{"compound": "w-boron nitride", "space_group": "P63mc, No. 186", "method": "AM05", "mean electron mass [electron masses]": 0.41}
{"compound": "YP", "space_group": "Fm-3m", "method": "DFT-PBE", "density of states within about 0.2 eV of the Fermi level [states/eV per atom]": 0.105}
{"compound": "BInN2", "space_group": "I-42d, No. 122", "method": "rev-vdW-DF2", "mean electron mass [electron masses]": 0.31}
{"compound": "In4P3As", "space_group": "P-4m2, No. 115", "method": "HSE06@PBE", "calculated smallest direct gap [eV]": 1.040}
{"compound": "MgZnTe2", "space_group": "P-4m2, No. 115", "system": "-0.5% biaxial strain in the (001) plane", "method": "DFT-PBEsol", "lattice constant a [Å]": 4.380, "lattice constant c [Å]": 6.357, "density [g/cm³]": 4.695, "mean distance to the nearest neighbour [Å]": 2.676, "shortest distance from Te to its first shell of neighbours [Å]": 2.646, "longest distance from Te to its first shell of neighbours [Å]": 2.769}
{"compound": "HfNbSi", "space_group": "P3m1, No. 156", "method": "DFT-r2SCAN", "bulk modulus [GPa]": 130}
{"compound": "ε-HfH2", "space_group": "I4/mmm", "method": "DFT-PBEsol", "density [g/cm³]": 11.81, "mean distance to the nearest neighbour [Å]": 2.031, "lattice constant a [Å]": 3.474, "lattice constant c [Å]": 4.207, "mean distance from the Hf site to its 8 nearest neighbours [Å]": 2.031, "expt.": "density 11.4 g/cm³, a = 3.461, c = 4.395 Å (diffraction)"}
{"compound": "CsCl-type CsBr", "space_group": "Pm-3m", "method": "GW (G₀W₀@PBE)", "calculated band gap [eV]": 6.7, "expt.": "band gap 7.18 eV"}
{"compound": "Sb2AlP3", "space_group": "I-4m2, No. 119", "method": "DFT-PBEsol", "lowest optical phonon at the zone centre (negative if imaginary) [cm⁻¹]": -40.56}
{"compound": "Au2AgSn", "space_group": "P-6m2", "method": "DFT-r2SCAN", "volume [Å³ per atom]": 22}
{"compound": "B2 LiMg", "method": "PET-OMAD-S (machine-learned potential)", "volume [Å³ per atom]": 20}
{"compound": "zinc blende cadmium sulfide", "method": "DFT-PBEsol", "bulk modulus [GPa]": 62, "expt.": "CdS (wurtzite, P63mc): bulk modulus 62 GPa (298 K)"}
{"compound": "B2 MgAg", "space_group": "Pm-3m", "system": "+4.5% biaxial strain in the (001) plane, other dimensions held", "method": "DFT-PBEsol", "remark": "without LO-TO splitting", "top optical phonon [cm⁻¹]": 174}
{"compound": "GaBAs2", "space_group": "P-4m2, No. 115", "system": "-1.2% uniaxial strain along [110]", "method": "DFT (LDA)", "energy relative to the unstrained cell [meV/atom]": 1.042, "uniaxial stress, positive in tension [GPa]": -1.471}
{"compound": "cristobalite-type boron arsenate", "space_group": "I-4, No. 82", "method": "PBE+D3(BJ)", "remark": "doubtful", "hole mass (harmonic mean over directions) [m_e]": 2.194}
{"compound": "GaBP2", "space_group": "R3m, No. 160", "method": "PBEsol on HSE06 bands+SOC", "hole mobility at 300 K (in the basal plane) [cm²/(V s)]": 724.0, "hole mobility at 300 K (along c) [cm²/(V s)]": 252.2, "hole mobility at 300 K (along the stress) [cm²/(V s)]": 724.0, "hole mobility at 300 K (across the stress, on average) [cm²/(V s)]": 488.1}